Computed values

formula, symmetry, case, theory, result, measured
cubic HfFe4Co, F-43m, -, r2SCAN meta-GGA, ΔHf -0.06 eV atom⁻¹, -
rhombohedral Na2Mn3Cl8, R-3m, 120° magnetic order, DFT (PBEsol), calculated lowest direct band-gap energy E_dir 2.058 eV, -
monoclinic Sn2TiTe2Se4, C2/m, -, r2SCAN+rVV10, "near-Fermi-level density of states (DOS, window half-width ≈ 0.2 eV) 0.388 states/eV per atom", -
NaSnBi, P63mc, -, PET-MAD-S 1.6 (machine-learned potential), ΔHf -0.24 eV atom⁻¹, -
tetragonal Mg3Ag2P2S, P4/mmm, P = 16 GPa, WC, calculated band gap 0.00 eV, -
rhombohedral ScNiO3, R3c, -, DFT-LDA, "near-Fermi-level density of states (DOS, window half-width ≈ 0.2 eV) 0.471 states/eV per atom; near-EF spin polarization -11.51 %; highest spin magnetic moment among all atomic sites 0.386 μB", -
tetragonal Zn2LaSi2, P4/mmm, -, PET-OMAD-S (machine-learned potential), elastic constant C44 30.97 GPa; Poisson's ratio νH in the Hill approximation 0.301; isotropic aggregate VP 4.713 km/s; polycrystalline transverse sound velocity 2.514 km/s; Debye temperature derived from elastic moduli 319.1 K, -
monoclinic InGeBi, Cm, in the unit cell of InGeSb, HISS, calculated band gap 0.00 eV, -
monoclinic ordered Zr0.5Ti0.5O2, C2/m, -, r2SCAN meta-GGA, calculated band gap 3.14 eV, "Zr0.5Ti0.5O2 (alloy, Pbcn): band gap = 3.65 eV (diffuse reflectance at room temperature)"
Sn3Si3N8, C2, -, revPBE0, calculated lowest direct band-gap energy E_dir 3.686 eV, -
Sc4RuCu2Zn, R-3m, -, DFT (PBEsol), atomic volume 16.7 Å3/atom, -
Ba3In2O6, I4/mmm, "-2.4% biaxial strain in the (001) plane, other dimensions held", SCAN0, calculated band gap 3.29 eV, "unstrained Ba3In2O6 (tetragonal, I4/mmm): band gap = 2.8 eV (powder)"
hexagonal U2Zr, P6/mmm, -, OFR2, ΔHf 0.13 eV atom⁻¹, -
rhombohedral CdHg2Zn2S5, R3m, in the unit cell of CdHg2Zn2Se5, HSE06 hybrid DFT, calculated lowest direct band-gap energy E_dir 1.007 eV, -
rhombohedral HgMg3S3Te, R3m, in the unit cell of HgCd3S3Te, HSE06 hybrid DFT, calculated band gap 0.88 eV, -
hexagonal Nb4GaC3, P63/mmc, (0001)-plane biaxial strain: -1.6%, r2SCAN meta-GGA, "near-Fermi-level density of states (DOS, window half-width ≈ 0.4 eV) 0.304 states/eV per atom; E_strain 9.792 meV per atom; average of the two in-plane principal stresses (tension taken as positive) -7.658 GPa", -